Computed values

1. Cu3VSe4 in P-43m: Boltzmann equation in r2SCAN Wigner coherence term as a fraction of the total lattice thermal conductivity at 300 K (r2SCAN, Boltzmann transport) 1 %, average κL at 300 K (BTE, r2SCAN) 7.08 W/mK, ratio of maximum to minimum directional lattice thermal conductivity at 300 K from the Boltzmann transport equation with the r2SCAN functional 1.00, minimum principal component of κph(300 K) from the BTE at the r²SCAN level 7.08 W/mK, r2SCAN BTE mode-averaged phonon linewidth normalized by frequency at 300 K 1.3 %; vs experiment: thermal conductivity 4.27 W/(m K) (295 K, laser flash)
2. zinc-blende gallium arsenide in #216: Boltzmann equation in r2SCAN Wigner coherence term as a fraction of the total lattice thermal conductivity at 300 K (r2SCAN, Boltzmann transport) 0.0 %, average lattice thermal conductivity at 300 K (r2SCAN) 44.2 W/mK, ratio of maximum to minimum directional lattice thermal conductivity at 300 K from the Boltzmann transport equation with the r2SCAN functional 1.00, minimum principal component of κph(300 K) from the BTE at the r²SCAN level 44.24 W/mK, r2SCAN BTE mode-averaged phonon linewidth normalized by frequency at 300 K 0.5 %; vs experiment: thermal conductivity 0.455 W/(cm K) (300 K, lattice part)